DFT results

Within r²SCAN, Al2NP (P3m1) is found to have a formation energy of -0.84 eV/atom.
CdI2-type FeI2 (-4.5% isotropic strain within the (0001) plane) was studied in GGA-PBEsol, where its density of states within about 0.4 eV of the Fermi level equals 1.013 states/eV per atom and its largest spin moment on one atom equals 3.234 μB. As measured, unstrained FeI2 (P-3m1) has an ordered moment of 3.7 μB (for Fe).
Within GGA-PBEsol, NbMoN2 (P3m1) is found to have a density of states within about 0.2 eV of the Fermi level of 0.590 states/eV per atom and a mean Fermi velocity of 3.199 10⁵ m/s.
Within r²SCAN, Fe2Co2N (P4/mmm) ((001) biaxial strain, ε_∥ = +1.6%, ε_⊥ = 0) is found to have a density of states within about 0.2 eV of the Fermi level of 0.803 states/eV per atom, a spin polarisation near the Fermi level of -77.09 % and a largest spin moment on one atom of 2.824 μB.